* cubic PbNi2F6 [Fm-3m]: r²SCAN+U density 5.91 g/cm³, energy above competing phases 66 meV/atom
* tetragonal Mg2IrPt2Al [P4mm]: r2SCAN bulk modulus 160 GPa
* orthorhombic MnSn3S4 [Pmn2_1]: r2SCAN largest atomic moment 4.01 μB, magnetisation 0.00 T, lead of parallel spins over the best other order -369.1 meV per magnetic atom
* orthorhombic Lu6Co2Ga [Immm]: r2SCAN volume 22.1 Å³ per atom
* monoclinic Eu2TiO5 [P2_1/m]: the free ion's multiplets free f ion's effective moment at 300 K 3.1 μB
* rhombohedral NaAl(CO3)2 [R-3]: r2SCAN energy of formation -2.09 eV per atom
* cubic Ti6ZnGe [Fm-3m], species: GaAs: r2SCAN energy given off on taking up solid GaAs 3.4 eV per formula unit of GaAs, mass that the first step takes up as GaAs 13.6 %
* rhombohedral SbSI [R3]: r2SCAN net moment 0.00 μB per atom
* tetragonal Lu11Ag9F42 [P4/m]: HSE06 calculated band gap 4.41 eV
* tetragonal CsTiF4 [P4/nmm]: r²SCAN+U volume 17.2 Å³ per atom [measured: volume 16.91 Å³/atom (diffraction)]
* Mn2ZnGe [P4/mmm]: r2SCAN density 7.32 g/cm³, energy above competing phases 34 meV/atom, cohesive energy 3.08 eV/atom, states at Fermi level 0.33 per eV per atom
* triclinic (H3O)Cs3(SO4)2·H2O [P1]: r2SCAN volume 15.9 Å³ per atom